r2SCAN run on W2Te3S, sheet finished: enthalpy of formation = -0.26 eV atom⁻¹
r2SCAN+rVV10 run on VN [F-43m] (remark: doubtful: it includes the strain energy of another functional's geometry) finished: enthalpy of formation = -1.05 eV atom⁻¹ [experiment: VN (Fm-3m): formation enthalpy -220 kJ/mol, or -1.14 eV/atom]
PET-OMAD-S (machine-learned potential) run on Sc2InN3 [Immm] finished: enthalpy of formation = -1.30 eV atom⁻¹
LAK run on LiBiHfTiO6 [R3] (remark: doubtful: it includes the strain energy of another functional's geometry) finished: enthalpy of formation = -2.84 eV atom⁻¹
r2SCAN run on AlGaHfMoO8 [Cm] finished: enthalpy of formation = -2.74 eV atom⁻¹
PBE+D3(BJ) run on Bi3Se4 [R-3m] finished: enthalpy of formation = -0.33 eV atom⁻¹ [experiment: formation enthalpy -204.5 kJ/mol (powder, 298 K, EMF of concentration cells)]
PET-MAD-S 1.6 (machine-learned potential) run on NaTlGa2Te4 [I422] finished: enthalpy of formation = -0.60 eV atom⁻¹
PET-MAD-S 1.6+D3(BJ) (machine-learned potential) run on SnSSe [C2/m], freestanding sheet, 1 layer finished: enthalpy of formation = -0.44 eV atom⁻¹
PBE run on dolerophanite (Cu2SO5) finished: enthalpy of formation = -0.89 eV atom⁻¹ [experiment: formation enthalpy -917 kJ/mol (powder, 298.15 K, HCl solution calorimetry)]
PBE run on Pt4Bi7Sb [R3] finished: enthalpy of formation = -0.26 eV atom⁻¹
MACE-MPA-0+D3(BJ) (machine-learned potential) run on HfSn2Se6 [C2/m] finished: enthalpy of formation = -0.70 eV atom⁻¹
SCAN run on Al5BO [C2] (remark: doubtful: it includes the strain energy of another functional's geometry) finished: enthalpy of formation = -0.46 eV atom⁻¹
PET-OMat-S (machine-learned potential) run on zinc blende SiGe finished: enthalpy of formation = 0.03 eV atom⁻¹
RPBE run on Ba2GeSe2Te2 [P21/m] (remark: doubtful: it includes the strain energy of another functional's geometry) finished: enthalpy of formation = -1.19 eV atom⁻¹
PBEsol run on ZrTaW2Si8 [C222] finished: enthalpy of formation = -0.45 eV atom⁻¹
MACE-MPA-0 (machine-learned potential) run on Ta3Nb2VN6 [P3] finished: enthalpy of formation = -0.98 eV atom⁻¹
PBE run on Hf3Ge2SiN8 [C2/m] (remark: doubtful: it includes the strain energy of another functional's geometry) finished: enthalpy of formation = -0.73 eV atom⁻¹
PW91 run on Li9Si4 [P6_3/mmc] finished: enthalpy of formation = -0.27 eV atom⁻¹
PET-OMat-S (machine-learned potential) run on Cd3Hg3S2Se4 [P3m1] finished: enthalpy of formation = -0.40 eV atom⁻¹
LAK run on SnGe2Si7C2 [Cm] (remark: doubtful: it includes the strain energy of another functional's geometry) finished: enthalpy of formation = 0.36 eV atom⁻¹
MACE-MPA-0+D3(BJ) (machine-learned potential) run on GeSiP2 [Cm] finished: enthalpy of formation = -0.08 eV atom⁻¹
PBE run on In4AlP3Sb2 [R3m] (remark: doubtful: it includes the strain energy of another functional's geometry) finished: enthalpy of formation = -0.17 eV atom⁻¹
PBE run on HfZrO4 [P2_1/m] (remark: doubtful: it includes the strain energy of another functional's geometry) finished: enthalpy of formation = -3.48 eV atom⁻¹
PBE run on zinc blende SnGe finished: enthalpy of formation = 0.03 eV atom⁻¹